Calculated properties

| Crystal | Space group | Case | Functional | Remark | Result | measured |
|---|---|---|---|---|---|---|
| HfMoTe4 | - | two-dimensional crystal, in the unit cell of TiMoTe4 | HSE06 hybrid DFT | - | theoretical VBM–CBM gap 0.0 eV | - |
| PbGe | F-43m | on the lattice of SnGe | PET-OMAD-S (machine-learned potential) | - | incompressibility 66 GPa | - |
| hexagonal SiC | P-6m2, #187 | - | rev-vdW-DF2 | - | cell volume per atom 9 Å3/atom | SiC (R3m): volume = 10.35 Å³/atom (diffraction) |
| tetragonal MgLa2O4 | I4/mmm, #139 | - | r2SCAN meta-GGA | - | mh* (harmonic average over directions) 1.802 m_0 | - |
| orthorhombic MnCoPtNi | Pmmm, #47 | +3% equibiaxial strain in (001), other strain components zero | DFT-LDA | - | total magnetic moment per atom 1.1 μB per atom | - |
| tetragonal NaLaTi2O6 | I-42m, #121 | - | DFT-LDA | - | CBM effective mass 0.70 m_0 | - |
| Cu2InGaO4 | P-3m1 | - | MACE-MPA-0+D3(BJ) (machine-learned potential) | - | min. optical phonon freq. at Γ (imag. as negative) 41.99 1/cm | - |
| galena (PbS) | Fm-3m, #225 | +1% biaxial strain parallel to (001) | DFT-LDA | - | min. optical phonon freq. at Γ (imag. as negative) 26.40 1/cm | - |
| bixbyite In2O3 | Ia-3, #206 | - | MACE-MPA-0 (machine-learned potential) | - | cell volume per atom 14 Å3/atom | volume = 12.94 Å³/atom (diffraction) |
| Ni | Fm-3m | spins alternating (001) planes | DFT (PBEsol) | - | largest local spin magnetic moment μ_spin 0.000 Bohr magnetons; total energy relative to the FM-initialised calculation 51.72 meV per Ni atom | Ni (fcc, Fm-3m): ordered moment = 0.6 μB (for Ni, 0 K, neutron diffraction) |
| CuAu-ordered In0.5Ga0.5P | P-4m2, #115 | - | DFT (PBE) | - | G_VRH 39.08 GPa; VRH-averaged elastic modulus E 98.09 GPa; elastic stiffness coefficient c11 125.5 GPa; elastic stiffness coefficient c12 24.48 GPa; elastic stiffness coefficient c13 48.99 GPa | - |
| monoclinic ordered Nb0.5Ta0.5Al3 | C2/m, #12 | - | r²SCAN+rVV10 | - | theoretical VBM–CBM gap 0.0 eV | - |
| GeSi5N8 | Pm | -1.5% biaxial strain in the (001) plane | GFN1-xTB (tight binding) | - | mh* (harmonic average over directions) 1.893 m_0; strain energy per atom 5.249 meV atom⁻¹; average in-plane stress (tensile positive) -4.929 GPa | - |
| tetragonal NaCa2LaTi4O12 | P-42m, #111 | +1.6% biaxial strain parallel to (100) | MACE-MPA-0 (machine-learned potential) | - | strain energy per atom 6.210 meV atom⁻¹; average in-plane stress (tensile positive) 5.207 GPa | - |
| rutile HfO2 | P42/mnm, #136 | +2.4% biaxial strain parallel to (001) | MACE-MPA-0 (machine-learned potential) | - | strain energy per atom 15.24 meV atom⁻¹; average in-plane stress (tensile positive) 7.752 GPa | - |
| GaAl5Sb6 | Pm | - | HSE06@PBE | - | theoretical min. direct gap 1.460 eV | - |
| monoclinic CrF2 | P21/c, #14 | uniaxial [100] strain of +2.25% | DFT (PBE) | - | largest local spin magnetic moment μ_spin 4.059 Bohr magnetons | CrF2 (P21/c): ordered moment = 3.6 μB (for Cr, give or take 0.2, at 1.9 K, by neutron diffraction, on a powder) |
| tetragonal Ba2BiNbO6 | P4/mmm, #123 | - | DFT (PBE) | - | mass density 6.868 g/cm³; avg. NN distance rNN 2.271 Å; lattice parameter a 4.333 Å; c 8.660 Å; average distance from the Ba site to its 12 nearest neighbors 3.066 Å | - |
| orthorhombic ScCoSi | Pnma, #62 | uniaxial [100] strain of -1.5% | DFT (PBEsol) | - | strain energy per atom 1.695 meV atom⁻¹; uniaxial stress σ (positive in tension) -2.666 GPa | - |
| orthorhombic Pt2GaBi | Pmmn, #59 | -2% biaxial strain parallel to (001) | rev-vdW-DF2 | - | near-Fermi-level density of states (DOS, window half-width ≈ 0.2 eV) 0.415 states/eV per atom; strain energy per atom 6.731 meV atom⁻¹; average in-plane stress (tensile positive) -2.987 GPa | - |
| rhombohedral ordered GaP0.2As0.8 | R3m, #160 | - | GFN1-xTB (tight binding) | without LO-TO splitting | highest Γ-point phonon frequency 318 1/cm | - |
| Mn4HgPb | P-6m2 | - | DFT (PBEsol) | not the ground state | mass density 10.66 g/cm³; avg. NN distance rNN 2.635 Å; lattice parameter a 4.534 Å; c 5.494 Å; average first-shell bond length around the Mn site 2.813 Å | - |
| rhombohedral TiW2Se6 | R-3, #148 | - | DFT-LDA | - | heat of formation -0.6 eV atom⁻¹ | - |
| cubic Rb2AgCrF6 | Fm-3m, #225 | - | WC | - | theoretical VBM–CBM gap 1.5 eV | - |
| cubic NiMn2Se4 | Fd-3m, #227 | uniaxial [001] strain of +1.5% | DFT (PBE) | doubtful | total magnetic moment per atom 0.8 μB per atom | - |
| rhombohedral HfNbCN | R3m, #160 | - | DFT (PBEsol) | - | heat of formation -1.3 eV atom⁻¹ | - |
| ordered Sn0.5Ge0.5Se1.25S0.75 | - | two-dimensional crystal, ε_biax = +1.2% in plane | DFT (PBEsol) | - | mh* (harmonic average over directions) 0.359 m_0; strain energy per atom 2.996 meV atom⁻¹; average in-plane stress (tensile positive) 1.077 N/m | - |
| hexagonal HgIn | P-6m2, #187 | - | DFT (PBE) | - | near-Fermi-level density of states (DOS, window half-width ≈ 0.2 eV) 0.425 states/eV per atom | - |
| monoclinic ordered CdSe0.375Te0.625 | Pm, #6 | uniaxial [010] strain of -2.4% | DFT (PBE) | doubtful: the gap is so narrow that the bands may be crossed or inverted | theoretical min. direct gap 0.131 eV | - |
| W3C | Pnma | -1.6% biaxial strain in the (010) plane | DFT (PBEsol) | - | cell volume per atom 13 Å3/atom | - |
| Na2NiAlF7 weberite | - | - | SevenNet-0 (machine-learned potential) | - | min. optical phonon freq. at Γ (imag. as negative) -34.27 1/cm | - |
| monoclinic LiBO2 | - | - | DFT (PBEsol) | - | cell volume per atom 9 Å3/atom | volume = 9.26 Å³/atom (diffraction) |